Simulation summary

| Compound | Space group | Case | Theory | Remark | Result | expt. |
|---|---|---|---|---|---|---|
| MoWGe2Si2 | Amm2 | 1/1 superlattice | DFT (PBEsol) | - | average volume per atom 14.1 A^3/atom | - |
| TiCrCoNiSb2 | R3m | 2/2 superlattice | DFT (PBEsol) | - | average volume per atom 16.4 A^3/atom | - |
| Ni2SnBi intermetallic | P-6m2 | 1/1 superlattice | MACE-MPA-0 (machine-learned potential) | - | Debye temperature (elastic) 258.8 K | - |
| GaAlSe3 | Cc | - | WC | - | average electron effective mass 0.17 m₀ | - |
| Ca3La3Pb2 intermetallic | R-3m | 2/2 superlattice | DFT (PBEsol) | - | theoretical E_g 0.00 eV | - |
| ZrPtSi2 | Pmn21 | - | LAK | doubtful: it includes the strain energy of another functional's geometry | heat of formation -0.64 eV atom⁻¹ | - |
| hafnium titanium tantalum nitride (HfTiTa2N4) | Pmm2 | 2/2 superlattice | DFT (PBE) | - | density of states N(E) averaged over approximately E_F ± 0.4 eV 0.390 states/eV per atom | - |
| LaYGe4 | P6/mmm | 2 + 2 superlattice | optB88-vdW | doubtful: it includes the strain energy of another functional's geometry | heat of formation -0.56 eV atom⁻¹ | - |
| CrMoN2 | P3m1 | 4 + 4 superlattice | DFT-LDA | - | average volume per atom 8.7 A^3/atom | - |
| zirconium titanium nitride (ZrTiN2) | P-3m1 | 4/4 superlattice | DFT-LDA | - | density of states N(E) averaged over approximately E_F ± 0.4 eV 0.348 states/eV per atom | - |
| cadmium chloride (CdCl2) | - | free-standing 2D crystal, two monolayers in the same orientation, chlorine above cadmium | PET-OMAD-S+D3(BJ) (machine-learned potential) | - | adhesion energy between the two layers 0.262 J/m^2 | - |
| TiCrCo2Sb2 | R3m | - | r2SCAN meta-GGA | doubtful | density of states N(E) averaged over approximately E_F ± 0.4 eV 0.401 states/eV per atom; spin polarization near the Fermi level 81.06 %; largest atomic spin magnetic moment 3.078 μ_B | - |
| CdMgZn2Se2S2 | P-42m | 2/2 superlattice | DFT (PBE) | - | average electron effective mass 0.14 m₀ | - |
| MgZnSi2S6 | P1 | 2/2 superlattice | DFT (PBE) | doubtful | average electron effective mass 0.70 m₀ | - |
| Mn2FeCoPt2Ni2 | P4mm | 2/2 superlattice | DFT (PBEsol) | - | heat of formation -0.04 eV atom⁻¹ | - |
| AlInGa2SbAs3 | P3m1 | 3/3 superlattice | SevenNet-0+D3(BJ) (machine-learned potential) | - | average volume per atom 25.5 A^3/atom | - |
| gallium selenide (GaSe) | - | free-standing 2D crystal | DFT-LDA | - | theoretical lowest direct band-gap energy E_dir 1.995 eV | - |
| copper tantalum oxide (CuTaO3) | R-3c | - | MACE-MPA-0 (machine-learned potential) | - | Hill shear modulus 71.91 GPa; E_VRH 193.2 GPa; single-crystal elastic constant C11 328.4 GPa; single-crystal elastic constant C12 165.3 GPa; single-crystal elastic constant C13 154.9 GPa; single-crystal elastic constant C33 259.2 GPa | - |
| titanium telluride (TiTe2) | - | free-standing 2D crystal, bilayer, 0° twist, Te atop Te | DFT-LDA | - | density of states N(E) averaged over approximately E_F ± 0.2 eV 0.498 states/eV per atom; adhesion energy between the two layers 0.135 J/m^2 | - |
| molybdenum telluride (MoTe2) | - | free-standing 2D crystal, bilayer, 0° twist, Te atop Te | rev-vdW-DF2 | - | EA 4.02 eV | - |
| 6R-TaSe2 | R3m | - | PBE+D3(BJ) | - | average volume per atom 20.9 A^3/atom | TaSe2 (P63/mmc): volume = 21.58 Å³/atom (diffraction) |
| AlGaPAs | P-4m2 | 4 + 4 superlattice | PET-OMat-S (machine-learned potential) | - | average volume per atom 22.2 A^3/atom | - |
| PtSSe | - | sheet, two layers, turned 180°, Se over Se | rSCAN | - | theoretical E_g 0.83 eV | - |
| FeCoSb2PS | Pm | 1/1 superlattice | PET-OMat-S (machine-learned potential) | - | heat of formation -0.26 eV atom⁻¹ | - |
| iron tungsten silicide (FeWSi2) | Amm2 | - | r2SCAN+rVV10 | doubtful: it includes the strain energy of another functional's geometry | heat of formation 0.06 eV atom⁻¹ | - |
| TaMo | P4/nmm | 2 + 2 superlattice | PET-MAD-S 1.6 (machine-learned potential) | - | average volume per atom 16.8 A^3/atom | - |
| Al2SbAs | P-4m2 | 1/1 superlattice | DFT (PBE) | - | incompressibility 57 GPa | - |
| sodium tantalum oxide (NaTaO3) | Amm2 | - | r2SCAN meta-GGA | - | average electron effective mass 0.44 m₀ | - |
| L10 PdPt | P4/mmm | 1/1 superlattice | DFT (PBEsol) | - | isotropically averaged Drude plasma energy 7.789 eV; Drude ħω_p (ab-plane component) 7.927 eV; intraband plasma frequency ω_p (E ∥ c) 7.505 eV; (ρλ)_avg over directions 4.087 10⁻¹⁶ Ω m²; basal-plane ρλ 3.990 10⁻¹⁶ Ω m²; ρλ product along [001] 4.294 10⁻¹⁶ Ω m² | - |
| hafnium carbide (Hf2C) | P42/mnm | - | MACE-MPA-0 (machine-learned potential) | - | average volume per atom 16.3 A^3/atom | - |
| In2Ga2Sb3P | Cmm2 | 1/1 superlattice | DFT-LDA | - | density of states N(E) averaged over approximately E_F ± 0.4 eV 0.051 states/eV per atom | - |
| LiGaSeS | P2/m | 1/1 superlattice | PET-OMAD-S+D3(BJ) (machine-learned potential) | - | average volume per atom 16.8 A^3/atom | - |